crystal, symmetry, method, average volume per atom [Å³/atom], experimental value
Nb2TiZrB8, Cmmm, PBE, 9.3, -
Ni2Co3, C2/m, MEAM (force field), 11.0, -
WNbS4, Cm, r²SCAN+D3(BJ), 18.5, -
B3 aluminum antimonide, -, MACE-MPA-0+D3(BJ) (machine-learned potential), 28.9, volume = 28.86 Å³/atom (diffraction)
LaTaO4 (lanthanum tantalate), P2/c, PBEsol, 13.5, LaTaO4 (Cmc21): volume = 13.61 Å³/atom (diffraction)
Al4CuRu, P2_1/m, SevenNet-l3i5 (machine-learned potential), 16.0, -
Th2CeO6, Immm, r²SCAN, 14.2, -
Ni2CoTi3GeSi2, Pm, PBE, 13.4, -